First-principles data

the Ta$_{3}$W$_{2}$Mo$_{2}$(100) surface in P$\bar{1}$, No. 2 (thickness t = 8.1 Å) was studied in r²SCAN, where its surface energy equals 3.3 J/m². Within GGA-PBEsol, the Sc$_{3}$RuPt$_{2}$(110) surface in P4/mmm, No. 123 (thickness t = 7.0 Å) is found to have a work function of 4.1 eV. The neutral Ta self-interstitial (Ta$_\text{i}$) in TiHfTaSe$_{6}$ in P3m1, No. 156 (36-atom supercell, referenced to the pure elements) was studied in r²SCAN+D3(BJ), where its formation energy equals -0.8 eV. Pb$_{2}$Cd$_{2}$SnSe$_{5}$ in R$\bar{3}$m, No. 166 was studied in r²SCAN, where its formation energy equals -0.6 eV per atom. Br substituting for Te (Br$_\text{Te}$) in 1T-PdTe$_{2}$ (substitution level 1/18) was studied in r²SCAN+rVV10, where its density of states within about 0.4 eV of the Fermi level equals 0.453 states/eV per atom. Within r²SCAN, Nb5WMn4 in P4/mmm is found to have a density of states within about 0.2 eV of the Fermi level of 0.521 states/eV per atom. CsNa$_{2}$Bi in P$\bar{3}$m1, No. 164 was studied in GGA-PBEsol, where its formation energy equals -0.4 eV per atom. NiC$_{2}$N$_{2}$S$_{2}$ in C2/m, No. 12 was studied in mBJ, where its largest spin moment on one atom equals 1.641 μB. Measurements on it find an ordered moment of 1.75 μB (for Ni, 1.5 K, neutron powder diffraction).